DFT results

Compound & Space group & Case & Functional & Result & experiment \\
\hline
MgInAlO4 & R3m & +1.2% uniaxial strain along [0001] & DFT (PBEsol) & unit-cell parameter a 3.274 Å; length of lattice vector c 25.47 Å; density 4.849 g/cm³; average nearest-neighbor distance 1.952 Å; minimum first-shell distance around O 1.874 Å; longest O–X distance (X = first-shell neighbor) 2.184 Å & - \\
Fe2CoNi & P4/mmm & -1% biaxial strain in the (001) plane & DFT (PBE) & unit-cell parameter a 2.862 Å; density 8.285 g/cm³; average nearest-neighbor distance 2.459 Å; minimum first-shell distance around Co 2.455 Å; longest Co–X distance (X = first-shell neighbor) 2.862 Å & - \\
Ba$_2$BiNbO$_6$ & #123 & - & DFT (PBEsol) & unit-cell parameter a 4.279 Å; length of lattice vector c 8.547 Å; density 7.135 g/cm³; average nearest-neighbor distance 2.246 Å; minimum first-shell distance around Ba 3.009 Å; longest Ba–X distance (X = first-shell neighbor) 3.039 Å & - \\
Cr$_4$GaAlC$_2$ & #187 & -0.5% biaxial strain in the (0001) plane & DFT (PBE) & unit-cell parameter a 2.838 Å; length of lattice vector c 12.66 Å; density 6.180 g/cm³; average nearest-neighbor distance 2.133 Å; minimum first-shell distance around Al 2.667 Å; longest Al–X distance (X = first-shell neighbor) 2.838 Å & - \\
BaSrSi4 & P2/m & - & DFT (PBEsol) & unit-cell parameter a 5.129 Å; lattice parameter b 4.008 Å; length of lattice vector c 6.946 Å; density 3.923 g/cm³; average nearest-neighbor distance 2.662 Å; conventional-cell β 90.21 deg & - \\
Sn$_3$C$_2$Ge & #186 & +3% biaxial strain in the (11-20) plane & DFT (PBEsol) & unit-cell parameter a 3.820 Å; length of lattice vector c 19.80 Å; density 6.171 g/cm³; average nearest-neighbor distance 2.287 Å; minimum first-shell distance around Ge 2.553 Å; longest Ge–X distance (X = first-shell neighbor) 2.734 Å & - \\
Co$_2$Pt$_3$Ni & #12 & - & DFT (PBEsol) & unit-cell parameter a 13.71 Å; lattice parameter b 2.667 Å; length of lattice vector c 4.496 Å; density 16.16 g/cm³; average nearest-neighbor distance 2.582 Å; conventional-cell β 107.8 deg & - \\
NiSi & #59 & +2.4% biaxial strain in the (010) plane & DFT (PBEsol) & unit-cell parameter a 3.016 Å; lattice parameter b 3.179 Å; length of lattice vector c 4.790 Å; density 6.275 g/cm³; average nearest-neighbor distance 2.361 Å; minimum first-shell distance around Ni 2.361 Å & NiSi (Pmmn): a = 3.021 Å (synchrotron powder XRD, on the paper's own axes); unstrained NiSi (orthorhombic, Pnma): density = 5.92 g/cm³ (theoretical density) \\